Computed values

- Co2Ni3Ag in P4/mmm, -1.5% biaxial strain in the (001) plane: GGA-PBEsol mean atomic volume 11.3 Å³/atom
- AgInS2O8 in C2/m: GGA-PBEsol mean atomic volume 13.7 Å³/atom
- Cs2HgPo2 in C2/m, +0.5% uniaxial strain along [001]: PET-MAD-S 1.6 (machine-learned potential) mean atomic volume 52.1 Å³/atom
- RuPtO4 in Cmmm, -1.2% biaxial strain in the (001) plane: GGA-PBEsol mean atomic volume 10.4 Å³/atom
- Nb5Si in Cmmm: rev-vdW-DF2 mean atomic volume 17.1 Å³/atom
- Mg2GaSi in Amm2, -1.5% uniaxial strain along [100]: TM (remark: doubtful: the cell isn't fully relaxed) mean atomic volume 18.5 Å³/atom
- D019 Ni3Sn, -0.8% biaxial strain in the (0001) plane: GGA-PBEsol mean atomic volume 12.3 Å³/atom [expt.: unstrained Ni3Sn (P63/mmc): volume = 12.89 Å³/atom (diffraction)]
- Au2Mg3 in R-3m: r²SCAN mean atomic volume 20.0 Å³/atom
- 3R-MoSe2, +1.2% biaxial strain in the (0001) plane: rev-vdW-DF2 mean atomic volume 20.9 Å³/atom
- Hg3ZnTe4 in R3m: vdW-DF3-opt2 mean atomic volume 34.0 Å³/atom
- CaCu2O4 in I41/a: r²SCAN+D3(BJ) mean atomic volume 10.8 Å³/atom
- Cu2Al2SeSTe2 in C2: HSE mean atomic volume 23.8 Å³/atom
- Cd3SSe2 in I-4m2: HSE mean atomic volume 27.8 Å³/atom
- NaIrTe2 in R3m: BLYP mean atomic volume 28.2 Å³/atom
- ZrTi3Ag2Cu2 in I4mm: BEEF-vdW mean atomic volume 16.9 Å³/atom
- YAlV2O8 in I-4: SevenNet-0 (machine-learned potential) mean atomic volume 11.0 Å³/atom
- ordered Sn0.5Ge0.5 in R-3m, at 0.5 GPa: MS0 mean atomic volume 28.6 Å³/atom
- Ga4N3As in P3m1: PET-MAD-S 1.6 (machine-learned potential) mean atomic volume 13.7 Å³/atom
- K2Te in P4/nmm: PBEsol+D3 mean atomic volume 39.5 Å³/atom [expt.: K2Te (Fm-3m): volume = 45.15 Å³/atom (diffraction)]
- SrCaZr2O6 in Pmc21: HSE mean atomic volume 13.3 Å³/atom
- Ba2SiO4 in P21/m: GGA-PBEsol mean atomic volume 17.4 Å³/atom [expt.: Ba2SiO4 (Pnma): volume = 15.84 Å³/atom (diffraction)]
- Mg2PtAg in P4/mmm: WC mean atomic volume 16.6 Å³/atom
- L12 TaIr3 in Pm-3m: GGA-PBEsol mean atomic volume 14.6 Å³/atom [expt.: volume = 14.67 Å³/atom (diffraction)]
- HgZn3S2Se2 in Pm, +3% uniaxial strain along [100]: SOGGA mean atomic volume 22.3 Å³/atom